* GaP in R-3m, +0.75% biaxial strain in the (0001) plane: DFT-PBEsol (remark: doubtful) ε_∞ (isotropic average) 12.70, direction-averaged n(0) 3.563 [experiment: unstrained GaP (F-43m): electronic permittivity 8.998 (single crystal, 300 K, infrared optical measurement); unstrained GaP (sphalerite, F-43m): refractive index 3.2]
* delta′-NbN in P63/mmc: DFT-r2SCAN Debye temperature from elastic constants 757.4 K [experiment: NbN (hexagonal epsilon-NbN, P63/mmc): Debye temperature 738 K (ceramic, 300 K, from elastic constants, ultrasonic interferometry)]
* Cs3F7Ti in P4/mbm, (001)-plane biaxial strain: -1.2%: DFT-PBE (remark: doubtful) hole conductivity effective mass (directional harmonic mean) 3.206 m_0
* Mo2S2SeTe in Pm: PBE+D3(BJ) hole conductivity effective mass (directional harmonic mean) 3.111 m_0